{"formula": "CuBiO2", "sg": "No. 166", "xc": "r2SCAN meta-GGA", "average volume per atom [Å^3/atom]": 13.2}
{"formula": "PtSe", "case": "two-dimensional crystal, fixed PtTe cell", "xc": "rev-vdW-DF2", "electronic density of states near the Fermi level (within about 0.2 eV) [states/eV per atom]": 0.762}
{"formula": "TiTa5Ru6", "sg": "P2/m", "xc": "r2SCAN meta-GGA", "calculated electronic band gap [eV]": 0.00}
{"formula": "AlV3O6", "sg": "No. 146", "case": "uniaxial strain ∥ [0001]: +1.2%", "xc": "DFT (PBE)", "total magnetic moment per atom [Bohr magnetons per atom]": 0.60}
{"formula": "lead iodide (PbI2)", "case": "two-dimensional crystal, both in-plane lattice constants changed by +2%", "xc": "PBE0@PBE", "EA [eV]": 3.39}
{"formula": "AgAu2In", "sg": "No. 216", "xc": "MACE-MPA-0 (machine-learned potential)", "remark": "without LO-TO splitting", "top zone-centre optical mode [cm^-1]": 125}
{"formula": "Hf3Zr2Se10", "sg": "P-3m1", "case": "+1% biaxial strain in the (0001) plane", "xc": "r²SCAN+rVV10", "lowest optical phonon frequency at Γ (imaginary shown as negative) [cm^-1]": 12.45}
{"formula": "PbCdSiTe4", "sg": "No. 160", "xc": "LAK", "remark": "doubtful: it includes the strain energy of another functional's geometry", "formation enthalpy [eV atom⁻¹]": 0.05}
{"formula": "BaBeS4", "sg": "P21/c", "xc": "PET-MAD-S 1.6 (machine-learned potential)", "G_Hill [GPa]": 21.66, "aggregate Young's modulus Y (VRH) [GPa]": 56.53, "isotropic Poisson ratio (VRH)": 0.305, "polycrystalline longitudinal elastic wave velocity vl [km/s]": 4.729, "polycrystalline shear wave velocity [km/s]": 2.505, "Debye temperature derived from elastic moduli [K]": 297.4}
{"formula": "Ba3AsBi", "sg": "No. 194", "xc": "DFT (PBE)", "single-crystal elastic constant C11 [GPa]": 34.44, "single-crystal elastic constant C12 [GPa]": 7.70, "single-crystal elastic constant C13 [GPa]": 6.75, "single-crystal elastic constant C33 [GPa]": 30.79, "single-crystal elastic constant C44 [GPa]": -15.59}
{"formula": "Ta2NbN3", "sg": "No. 26", "xc": "r2SCAN meta-GGA", "calculated electronic band gap [eV]": 0.00}
{"formula": "monoclinic lithium carbonate", "case": "under biaxial strain of +1.6% in the (001) plane", "xc": "DFT (PBEsol)", "calculated electronic band gap [eV]": 4.99, "measured": "unstrained Li2CO3 (C2/c): optical gap 7.5 eV (roughly, between 7.1 and 7.6 eV by the onset's assumed shape, at 295 K, by reflection electron energy loss spectroscopy)"}